Calculated properties

crystal & space group & case & measured & theory & cell volume per atom [Å3/atom] \\
\hline
InGa2Al2As5 & Cm, #8 & uniaxial strain ∥ [010]: -1% & - & PET-OMAD-S (machine-learned potential) & 23.7 \\
ordered Cd0.5Zn0.5Te & P-4m2, #115 & uniaxial strain ∥ [100]: -1% & - & PBE & 33.1 \\
Hf3SnO8 & Cmmm & - & - & r2SCAN & 10.7 \\
Li6ZnO4 & P42/nmc, #137 & +1% biaxial strain parallel to (001) & - & PBE & 9.3 \\
Mn3ZnF8 & P-42m, #111 & uniaxial strain ∥ [001]: +1.2% & - & PBEsol & 11.6 \\
manganese monotelluride & P63/mmc, #194 & at p = 1 GPa & MnTe (P63/mmc) at ambient pressure: volume = 24.89 Å³/atom (diffraction) & PBEsol & 21.0 \\
yttrium(III) oxide & Pbcn, #60 & - & Y2O3 (Ia-3): volume = 15.07 Å³/atom (298 K, diffraction) & PET-OMat-S+D3(BJ) (machine-learned potential) & 14.0 \\
α-Ga2O3 & R-3c & at 1.5 GPa & Ga2O3 (C2/m) at ambient pressure: volume = 10.44 Å³/atom (273 K, diffraction) & PBE+D3(BJ) & 10.0 \\
Zn2SiGeSb4 & Pc, #7 & - & - & r2SCAN & 28.0 \\
Ni2OSBr2 & Pmm2, #25 & - & - & rev-vdW-DF2 & 18.5 \\
Ag2CoAl & P3m1, #156 & at p = 2.5 GPa & - & PBEsol & 14.3 \\
Ge3N4 & I-43d & -0.75% biaxial strain in the (110) plane & - & MACE-MPA-0 (machine-learned potential) & 11.7 \\
aluminum monophosphide & P-6m2, #187 & - & - & GFN1-xTB (tight binding) & 18.2 \\
CdMnSiO5 & C2/c & - & - & PBE+U & 11.4 \\
BaMg14Ga & Amm2 & -0.5% biaxial strain in the (010) plane & - & PET-OMat-S (machine-learned potential) & 24.5 \\
ordered Hf0.6Ti0.4N & R-3m, #166 & uniaxial strain ∥ [11-20]: +0.5% & - & MACE-MPA-0 (machine-learned potential) & 10.9 \\